Crystal; Space group; Case; Method; Result; lab value
rhombohedral AlGaO₃; R3c; F_O center, 16.7% F doping; DFT (LDA); "lattice parameter a 4.984 Å; c lattice constant 13.19 Å; mean distance between the dopant and its 4 nearest neighbours 2.146 Å; relative variation of the volume per atom 6.348 %"; -
NaCl-type hafnium monocarbide; -; -; DFT (PBEsol); "lattice parameter a 4.605 Å; mass per unit volume 12.96 g/cm^3; mean NN distance 2.303 Å; avg. distance from Hf to its 6 NNs 2.303 Å"; a = 4.64 Å (powder, X-ray diffraction), density = 12.6 g/cm³ (298 K)
CsCl-type GaIr; Pm-3m; Si_Ga center, substituted fraction x = 1/16; DFT (PBEsol); "lattice parameter a 3.019 Å; mean distance between the dopant and its 8 nearest neighbours 2.557 Å; relative variation of the volume per atom -0.255 %"; -
tetragonal stannous oxide; -; Sb_Sn center, substituted fraction x = 1/16; PBE+D3(BJ); "lattice parameter a 3.827 Å; c lattice constant 4.673 Å; mean distance between the dopant and its 4 nearest neighbours 2.123 Å; relative variation of the volume per atom -1.955 %"; -
tetragonal PbSnGe₂; P-4m2; P_Ge center, 25% P doping; DFT (PBE); "lattice parameter a 4.490 Å; c lattice constant 6.317 Å; mean distance between the dopant and its 4 nearest neighbours 2.706 Å; relative variation of the volume per atom 0.184 %"; -
La2GaAlO6; I4/m; -; DFT (PBEsol); "lattice parameter a 5.388 Å; c lattice constant 7.722 Å"; -
monoclinic Al₈Se₅S₃; Pm; Sn_Al center (site 7 of 8), substituted fraction x = 1/16; PBE+D3(BJ); "lattice parameter a 6.339 Å; unit-cell parameter b 3.662 Å; c lattice constant 16.14 Å; mean distance between the dopant and its 4 nearest neighbours 2.642 Å; relative variation of the volume per atom -0.275 %"; -
Ge2HfN4; Cc; C substituting for N (site 4 of 4), 1 in 16; DFT (PBEsol); "lattice parameter a 6.445 Å; unit-cell parameter b 9.899 Å; c lattice constant 5.887 Å; mean distance between the dopant and its 3 nearest neighbours 1.955 Å; relative variation of the volume per atom 0.975 %"; -